| Crystal | Space group | System | experimental value | Method | Cell volume per atom [Å^3/atom] |
|---|---|---|---|---|---|
| MgZnSe2 | Cm | -1.2% uniaxial strain along [001] | - | DFT-PBEsol | 24.2 |
| AgHf₂ | I4/mmm, #139 | (001) plane strained biaxially by +1.5% | - | AM05 | 20.1 |
| GaInSeTe | P-6m2, #187 | - | - | SevenNet-0+D3(BJ) (machine-learned potential) | 29.5 |
| Hf4Ti3C3N4 | I4mm | - | - | PET-OMat-S (machine-learned potential) | 11.3 |
| TiCo | Pm-3m, #221 | pressurized to 6 GPa | - | revPBE | 13.0 |
| CuScOTe | Pmm2, #25 | (001) plane strained biaxially by +1% | - | DFT-PBE | 18.8 |
| BaCaRe2H18 | P-3m1 | +1.2% uniaxial strain along [0001] | - | DFT-PBE | 9.3 |
| InSn | C2/m, #12 | - | - | DFT-PBEsol | 25.8 |
| h-BN | P6₃/mmc, #194 | ε_[1-100] = -0.8%, uniaxial | unstrained BN (P63/mmc): volume = 9.04 Å³/atom (diffraction) | rVV10 | 9.1 |
| CdSe | Fm-3m | - | CdSe (P63mc): volume = 28.05 Å³/atom (diffraction) | PW91 | 23.5 |
| V₂SrBaO₆ | Fm-3m, #225 | - | - | PET-OMat-S (machine-learned potential) | 12.4 |
| BiMn | P6₃/mmc, #194 | (11-20) plane strained biaxially by -0.75% | - | PET-OMat-S (machine-learned potential) | 23.0 |
| Hg₃CdTe₄ | P-4m2, #115 | - | - | WC | 34.8 |
| CoRuMoW | Pmmm, #47 | - | - | DFT-PBE | 14.0 |
| NbScLa₂O₇ | Ama2, #40 | - | - | MACE-MPA-0 (machine-learned potential) | 14.2 |
| Mn₂YbSb₂ | P-3m1, #164 | (0001) plane strained biaxially by -3% | unstrained Mn2YbSb2 (P-3m1): volume = 26.35 Å³/atom (diffraction) | DFT-PBEsol | 23.0 |
| AgInCu₂Au₂ | I4mm, #107 | - | - | DFT-PBE | 18.1 |
| Ti₂O₃ | R-3m, #166 | pressurized to 3 GPa | Ti2O3 (R-3c) at ambient pressure: volume = 10.44 Å³/atom (diffraction) | DFT-PBE | 20.1 |
| MgCdS2 | R3m | -2% biaxial strain in the (0001) plane | - | DFT-PBEsol | 23.1 |
| cubic WO₃ | - | ε_[001] = -1%, uniaxial | unstrained WO3 (P21/c): volume = 13.22 Å³/atom (diffraction) | DFT-PBE | 13.9 |
| NiFeMn | Cm, #8 | - | - | DFT-PBE | 11.0 |
| PbCs₂Cl₃I₃ | R3m, #160 | - | - | DFT-PBE | 42.1 |
| 8H-ZnS | P6₃mc, #186 | - | volume = 19.71 Å³/atom (8-layer polytype, diffraction) | DFT-PBEsol | 19.2 |
| AlP | R-3m, #166 | - | - | PET-OMat-S+D3(BJ) (machine-learned potential) | 20.8 |